Simulation summary

Compound  Space group  Method  Energy of formation [eV/atom]  experiment
cubic InHfPd2  Fm-3m, No. 225  r²SCAN  -0.74  -
monoclinic C6Te2F12  P21/c, No. 14  r²SCAN  -1.30  -
tetragonal ordered In0.5Al0.5Se  I4/mcm, No. 140  r²SCAN  -0.85  -
β-germanium(IV) nitride  -  r²SCAN  -0.14  Ge3N4 (phase not stated): formation enthalpy = -15.7 kcal/mol (298 K)
monoclinic SrSCl  C2/m, No. 12  r2SCAN+U  -2.14  -
InSb3Se6  R3m  r2SCAN+rVV10  -0.37  -
orthorhombic SZO  Cmcm, No. 63  HSE06  -3.41  SrZrO3 (Pnma): formation enthalpy = -1767.3 kJ/mol (298 K)
tetragonal Al4Ni15V  P4/mmm, No. 123  r²SCAN  -0.40  -
V7Ge  Im-3m  r2SCAN+rVV10  -0.19  -
cubic Nb3TiN4  Pm-3m, No. 221  r²SCAN  -1.31  -
rhombohedral Bi2CaTe4  R-3m, No. 166  r²SCAN  -0.72  -
orthorhombic NiScSi  Pnma, No. 62  r²SCAN  -0.91  -
B2 RhSc  -  r²SCAN  -1.07  formation enthalpy = -189 kJ/mol
monoclinic PbAg2F8  C2/m, No. 12  r2SCAN+rVV10  -1.65  -
orthorhombic Mo4N3  Imm2, No. 44  r²SCAN  -0.45  -
orthorhombic Al2Tc  Fddd, No. 70  r²SCAN  -0.48  -
orthorhombic strontium stannate  Pnma, No. 62  HSE06  -2.27  -
cubic strontium aluminum niobate  Fm-3m, No. 225  r2SCAN0  -3.33  -
AgS  C2/m  optB86b-vdW  0.06  -
TaRhGe  Pnma  r2SCAN+rVV10  -0.61  -
cubic CaNaP  F-43m, No. 216  r2SCAN0  -1.02  -
trigonal ordered Mg0.8Cd0.2Se  P3m1, No. 156  r2SCAN+rVV10  -1.31  -
β-magnesium molybdate  C2/m, No. 12  r2SCAN0  -2.44  formation enthalpy = -329.9 kcal/mol (298 K)
monoclinic TaNiO4  P2/c, No. 13  r²SCAN  -2.18  -
cubic AgCu4Zr  F-43m, No. 216  r²SCAN  -0.16  -
BaGeSi3O9  P-6c2  r²SCAN  -2.87  -
orthorhombic AuSr2N  Cmcm, No. 63  r²SCAN  -0.75  -
Cd4TeSe3  I-42m  r2SCAN+rVV10  -0.67  -
orthorhombic Pt5Mg3  Cmmm, No. 65  r²SCAN  -0.77  -
rhombohedral WTa7  R-3m, No. 166  r2SCAN+rVV10  -0.02  -
hexagonal Be3Ni2Zr  P6/mmm, No. 191  r2SCAN+rVV10  -0.44  -
γ-Nb4N3  -  r²SCAN  -1.14  -